Calculated properties

OFR2 run on tetragonal TlSe (space group I4/mcm) finished: formation energy from the elements = -0.32 eV/atom [experiment: formation enthalpy = -61 kJ/mol (α, 298.15 K, electrochemical cell)]
PET-MAD (a learned potential that was trained on r²SCAN), at its own relaxed structure and not DFT's run on monoclinic Tl2Te (space group C2/c, no. 15) finished: formation energy from the elements = -0.39 eV/atom [experiment: formation enthalpy = -0.277 eV/atom (298 K)]
r²SCAN+D3 run on X2-Y2SiO5 (space group C2/c, no. 15) finished: formation energy from the elements = -3.69 eV/atom [experiment: formation enthalpy = -2868 kJ/mol, or -3.716 eV/atom (high-temperature drop solution calorimetry)]
HSE06 run on orthorhombic Ba4B11O20F (space group Cmc21, no. 36) finished: formation energy from the elements = -2.82 eV/atom
HSE06+D3 run on beta-Ge3N4 (space group P63/m) finished: formation energy from the elements = -0.18 eV/atom [experiment: Ge3N4 (phase not stated): formation enthalpy = -67 kJ/mol (298 K)]
B3LYP run on A15 Cr3Si finished: formation energy from the elements = 0.05 eV/atom [experiment: formation enthalpy = -30 kcal/mol (298 K)]
optB88-vdW run on tetragonal La2O2Te (space group I4/mmm, no. 139) finished: formation energy from the elements = -3.22 eV/atom
rev-vdW-DF2 run on monoclinic LiBO2 finished: formation energy from the elements = -2.50 eV/atom [experiment: formation enthalpy = -1019.2 kJ/mol (monoclinic, 298 K)]
PBE0 run on spinel ZnCr2Se4 finished: formation energy from the elements = -0.90 eV/atom
r²SCAN-L run on tetragonal Ti2Ag (space group I4/mmm, no. 139) finished: formation energy from the elements = -0.03 eV/atom [experiment: formation enthalpy = -6.901 kJ/mol (powder, direct synthesis calorimetry)]
PET-OMat (a learned potential that was trained on PBE), at its own relaxed structure and not DFT's run on AlB2-type HoB2 finished: formation energy from the elements = -0.59 eV/atom
rev-vdW-DF2 run on rhombohedral LaIr3 (space group R-3m, no. 166) finished: formation energy from the elements = -0.53 eV/atom
BEEF-vdW run on hexagonal Fe2(SeO3)3 (space group P63/m, no. 176) finished: formation energy from the elements = -0.92 eV/atom [experiment: Fe2(SeO3)3 (phase not stated): formation enthalpy = -1.2631 eV/atom (298 K)]
r²SCAN, corrected for spin-orbit coupling run on Nb3Ir (space group Pm-3n) finished: formation energy from the elements = -0.50 eV/atom
r²SCAN+D3 run on jeppeite (K2Ti6O13) finished: formation energy from the elements = -3.21 eV/atom
LDA run on triclinic K2Au2SnS4 (space group P-1, no. 2) finished: formation energy from the elements = -0.67 eV/atom
BEEF-vdW run on B1 CeS finished: formation energy from the elements = -2.10 eV/atom [experiment: formation enthalpy = -2.381 eV/atom (298 K)]
optB88-vdW run on cubic GdRh (space group Pm-3m, no. 221) finished: formation energy from the elements = -0.84 eV/atom [experiment: formation enthalpy = -140 kJ/mol (give or take 0.022, by direct synthesis calorimetry)]
optB86b-vdW run on tetragonal TlS (space group I4/mcm, no. 140) finished: formation energy from the elements = -0.25 eV/atom [experiment: formation enthalpy = -0.2732 eV/atom (298 K)]
HSEsol run on inverse spinel CuFe2O4 (space group Imma, no. 74) finished: formation energy from the elements = -1.48 eV/atom [experiment: CuFe2O4 (phase not stated): formation enthalpy = -231.35 kcal/mol (298 K)]
revPBE+D3 run on cubic Dy3Ga5O12 (space group Ia-3d, no. 230) finished: formation energy from the elements = -2.54 eV/atom
optB86b-vdW run on CrB-type ScSi (space group Cmcm) finished: formation energy from the elements = -0.87 eV/atom
r2SCAN run on hexagonal VB2 finished: formation energy from the elements = -0.77 eV/atom [experiment: formation enthalpy = -48.7 kcal/mol, or -0.704 eV/atom (298 K)]
r2SCAN run on hashemite (BaCrO4) finished: formation energy from the elements = -2.58 eV/atom [experiment: formation enthalpy = -1429 kJ/mol (298 K)]
HSE06+D3 run on alpha-Mg3Bi2 (space group P-3m1) finished: formation energy from the elements = -0.32 eV/atom [experiment: formation enthalpy = -150 kJ/mol (298 K, thermochemical tables)]
PBE+D3 run on Heusler Pd2MnSn finished: formation energy from the elements = -0.40 eV/atom
PBE run on normal spinel MgAl2O4 finished: formation energy from the elements = -2.95 eV/atom [experiment: formation enthalpy = -2303.6 kJ/mol (spinel, 298 K)]
revPBE run on kosmochlor (NaCrSi2O6) finished: formation energy from the elements = -2.31 eV/atom
PET-OMATPES (a learned potential that was trained on r²SCAN), at its own relaxed structure and not DFT's run on LuAg2 (space group I4/mmm) finished: formation energy from the elements = -0.34 eV/atom
PBE0 run on orthorhombic EuZnGeS4 (space group Fddd, no. 70) finished: formation energy from the elements = -1.09 eV/atom
r²SCANh run on rock-salt BaO finished: formation energy from the elements = -2.76 eV/atom [experiment: formation enthalpy = -133.4 kcal/mol (rock-salt, 298 K)]
PBEsol run on beta-Cs2SO4 finished: formation energy from the elements = -1.97 eV/atom [experiment: formation enthalpy = -349.8 kcal/mol, or -2.167 eV/atom (298 K)]